{"formula": "CdMg₂O₃(010) slab", "sg": "Immm", "case": "4.5 Å thin film", "xc": "revPBE", "calculated energy gap [eV]": 1.80}
{"formula": "Al₄As₃Sb", "sg": "R3m", "xc": "HSE03", "calculated width of the largest electronic gap close to EF [eV]": 1.198, "calculated HOMO-LUMO gap [eV]": 1.198}
{"formula": "Hf₅N₆Zr", "sg": "P6̄m2", "xc": "PET-OMat-S (machine-learned potential)", "Hill shear modulus [GPa]": 143.1, "VRH-averaged elastic modulus E [GPa]": 357.5, "c11 [GPa]": 455.8, "c12 [GPa]": 143.0, "c13 [GPa]": 116.4, "c33 [GPa]": 475.0}
{"formula": "CN₂Nb₃", "sg": "P6̄m2", "xc": "DFT-PBE", "remark": "without LO-TO splitting", "top zone-centre optical mode [cm^-1]": 653}
{"formula": "Cd₆SSe₄Te", "sg": "P3m1", "case": "neutral Cd vacancy (site 6 of 6), 36-atom supercell", "xc": "DFT-PBE", "remark": "doubtful: the moment doesn't fit the electron count, so bands are partly filled on this k-mesh", "calculated width of the largest electronic gap close to EF [eV]": 0.451, "calculated HOMO-LUMO gap [eV]": 0.000}
{"formula": "cubic antiperovskite ClLi₃O", "case": "O-site F, 1-in-8 replacement", "xc": "DFT-r2SCAN", "unit cell dimension a [Å]": 3.874, "⟨dNN⟩ (dopant site, 6-fold coordination) [Å]": 2.040, "per-atom volume change ΔV/V0 [%]": 2.783}
{"formula": "Nb2W2SSe7", "sg": "P3m1", "case": "neutral Nb vacancy (site 1 of 2), 48-atom cell", "xc": "PBE+D3(BJ)", "electronic DOS in a window of about ±0.4 eV centered on the Fermi energy [states/eV per atom]": 0.323}
{"formula": "CoCu₂O₃", "sg": "Pmmn", "xc": "DFT-PBE", "remark": "not the ground state", "electronic DOS in a window of about ±0.4 eV centered on the Fermi energy [states/eV per atom]": 0.659, "spin polarization around the Fermi energy [%]": -16.69, "max. atomic spin moment ms [μ_B]": 2.248}
{"formula": "MoSe₄Ta", "sg": "Cm", "case": "free-standing 2D crystal, 1L nanosheet", "xc": "DFT (LDA)", "electronic DOS in a window of about ±0.2 eV centered on the Fermi energy [states/eV per atom]": 0.614}
{"formula": "NbTi₃", "sg": "I4/mmm", "xc": "DFT-PBEsol", "electronic DOS in a window of about ±0.2 eV centered on the Fermi energy [states/eV per atom]": 1.693}
{"formula": "PS₃Sn", "sg": "R3̄", "case": "Sn-site Ga, 1-in-6 replacement", "xc": "DFT (LDA)", "remark": "doubtful", "net magnetic moment of the simulation cell (spin only) [μ_B]": 0.250, "max. atomic spin moment ms [μ_B]": 0.073}
{"formula": "AgLi₂Sn", "sg": "Fm3̄m", "case": "Sn-site Cd, 1-in-8 replacement", "xc": "DFT (LDA)", "substitution energy E_sub [eV]": 0.23}
{"formula": "MgO", "sg": "Fm-3m", "case": "(110) surface, 19.3 Å film", "xc": "DFT-r2SCAN", "calculated energy gap [eV]": 2.76, "experiment": "bulk MgO (Fm-3m): band gap 7.77 eV (reflectance)"}
{"formula": "Si-I(111) slab", "case": "9.5-Å-thick slab passivated with hydrogen", "xc": "PET-MAD-S 1.6 (machine-learned potential)", "surface formation energy with respect to the bulk and H₂ molecules [J m-2]": 0.202}
{"formula": "beta-HGaO2", "sg": "Pmn21", "xc": "DFT-PBE", "total (electronic + ionic) dielectric constant": 13.6}
{"formula": "RhCuAg2", "sg": "Cmmm", "xc": "DFT-PBEsol", "longitudinal acoustic velocity (polycrystalline average) [km s⁻¹]": 4.707, "speed of sound (shear waves, polycrystal) [km s⁻¹]": 2.282, "elastic-constant Debye temperature TD [K]": 312.0}
{"formula": "hcp Re", "sg": "P63/mmc", "case": "(11-20) surface, 4.1 Å film", "xc": "DFT-PBEsol", "WF [eV]": 4.50, "experiment": "work function 5.08 eV (single crystal, (11-20) face, clean surface, field emission)"}
{"formula": "MgBe2B2O6", "sg": "Pnnm", "xc": "DFT-PBEsol", "calculated energy gap [eV]": 6.02}
{"formula": "AlGaN₂", "sg": "P3m1", "case": "neutral N vacancy (next to 3 Al and 1 Ga), 36-atom supercell, elemental reference states", "xc": "DFT-PBEsol", "ΔEf [eV]": 5.50}
{"formula": "Si₃Sn(112̄0) slab", "sg": "R3m", "case": "8.1-Å-thick slab passivated with hydrogen", "xc": "DFT-HSE06", "electron affinity [eV]": 3.27}
{"formula": "InGa5P3Sb3", "sg": "Pm", "xc": "PW91", "formation energy [eV/atom]": -0.23}
{"formula": "CdLiPd₅Pt", "sg": "P4/mmm", "xc": "DFT-PBEsol", "calculated energy gap [eV]": 0.00}
{"formula": "Al₃BN₄", "sg": "Cmc2₁", "case": "neutral Al self-interstitial, 32-atom supercell", "xc": "DFT-r2SCAN", "net magnetic moment of the simulation cell (spin only) [μ_B]": 1, "max. atomic spin moment ms [μ_B]": 0.158}
{"formula": "Ga₂SSe", "sg": "P6̄m2", "xc": "optB88-vdW", "average volume per atom [Å³ per atom]": 23.7}